WC predicts that a (100) slab of GaIn2NAs2 (Imm2, orthorhombic) (5.9 Å thick) has an electron affinity of 4.15 eV.
LDA gives a neutral Ga vacancy defect in GaN (P6_3mc, hexagonal) (36-atom supercell at +4.5% (0001) epitaxial strain) a net spin magnetic moment per cell of 2.939 μ_B and a largest atomic spin magnetic moment of 0.241 μ_B.
r²SCAN predicts that a neutral N vacancy defect (site 7 of 8) in ordered Ge2.5Si0.5N4 (Pm, monoclinic) (supercell size: 28 atoms, reference: pure elements) (remark: doubtful: it includes the strain energy of another functional's geometry) has a defect formation energy of 2.97 eV.
HSE06 predicts that Mg4Se3S (Pm-3m) has a theoretical maximum bandgap in the neighbourhood of the Fermi energy of 2.758 eV and a theoretical E_gap (HOMO-LUMO) of 2.758 eV.
PBEsol predicts that a Sn-for-Sb substitution in Na3SbO4 (P-43n, cubic) (on 1 of 4 sublattice sites) has a net spin magnetic moment per cell of 1 μ_B and a largest atomic spin magnetic moment of 0.161 μ_B.
PBE gives a (110) slab of zinc blende BP (8.0 Å thick) a mean nearest-neighbor separation of 1.929 Å, a distance between the top and bottom atomic planes of the slab of 6.718 Å and a minimum distance between any two atoms of 1.898 Å.
PBE predicts that ordered TiCoSb0.5As0.5 (P-4m2, tetragonal) has a density of 7.149 g/cc, a mean nearest-neighbor separation of 2.481 Å, a mean nearest-neighbour (NN) distance of antimony for a coordination number of 4 of 2.527 Å and a mean nearest-neighbour (NN) distance of arsenic for a coordination number of 4 of 2.458 Å.
PBE predicts that the (001) surface of MnP-type WP (Pnma) (6.2 Å film) has a work function of 4.98 eV.
SevenNet-0 (machine-learned potential) gives the (001) surface of ZrNbP (Pnma) (8.2 Å film) a surface energy of 2.01 J/m^2.
PBE gives a neutral Cu vacancy defect in Al5CuMoW (P4/mmm, tetragonal) (periodic cell with 32 atoms) an average outward displacement of the defect's nearest neighbors of -0.021 Å and a largest displacement magnitude among host-lattice atoms of 0.025 Å.
LDA gives a (10-10) slab of Sn2CuPt (P-3m1, trigonal) (14.1 Å thick) a work function of 4.60 eV.
When PtTe2 (1T, P-3m1) is measured, the work function is 4.65 eV (single crystal, (001) face, ultraviolet photoelectron spectroscopy). AM05 predicts that a (10-10) slab of moncheite (PtTe2) (10.5 Å thick) has a work function of 4.75 eV.
LAK gives a 2D slab of ordered Bi2Te1.5S1.5 an electron affinity of 4.78 eV.
r²SCAN gives a W-for-Nb substitution in ordered Ta0.5Nb0.5C (R-3m, rhombohedral) (on 1 of 7 sublattice sites) a unit cell dimension a of 3.159 Å, a unit-cell edge length c of 15.47 Å, an average nearest-neighbor distance at the 6-coordinate dopant site of 2.231 Å and an atomic volume change ΔΩ/Ω0 of -0.549 %.
PW91 predicts that a neutral Hg vacancy (site 1 of 2) in CdHg5Te6 (P31m) (36-atom cell, from the pure elements) (remark: doubtful: it includes the strain energy of another functional's geometry) has a defect formation energy of 1.00 eV.
PBE predicts that a 2D slab of Bi2S3 has an ionization potential of 5.87 eV.
Experiment gives InSe (layered, R3m) an electron affinity of 4.45 eV (few layers). MS2 predicts that a 2D slab of γ-InSe (R3m, rhombohedral) (1L) has an electron affinity of 4.22 eV.
PBE gives a neutral Ga vacancy defect in GaIn2YN4 (Cm, monoclinic) (periodic cell with 32 atoms) a net spin magnetic moment per cell of 3 μ_B and a largest atomic spin magnetic moment of 0.535 μ_B.
PBEsol gives NiFeB2 (Amm2, orthorhombic) a unit cell dimension a of 2.990 Å, a lattice parameter b of 2.853 Å, a unit-cell edge length c of 7.264 Å, a density of 7.297 g/cc, a mean nearest-neighbor separation of 1.950 Å and a minimum distance between any two atoms of 1.823 Å.
PBE+D3(BJ) gives BiSbSTe2 (R3m, rhombohedral) a C13 of 27.35 GPa, a C33 of 48.44 GPa and a C44 of 33.67 GPa.
PBE gives a vanadium-for-Ti substitution in FeB-type TiSi (doped with 6.25% vanadium) an average DOS within approximately ±0.4 eV of the Fermi level of 0.443 states/eV per atom.
PBE+U gives a 2D slab of CrOCl an electron affinity of 4.60 eV.
PBE predicts that the (10-10) surface of 2H-SiC (P63mc) (16.1 Å film, hydrogen-capped) has an ionization potential of 4.92 eV.
PBE predicts that Ti2Sb (I4/mmm, tetragonal) has a V/N of 19.0 A^3/atom.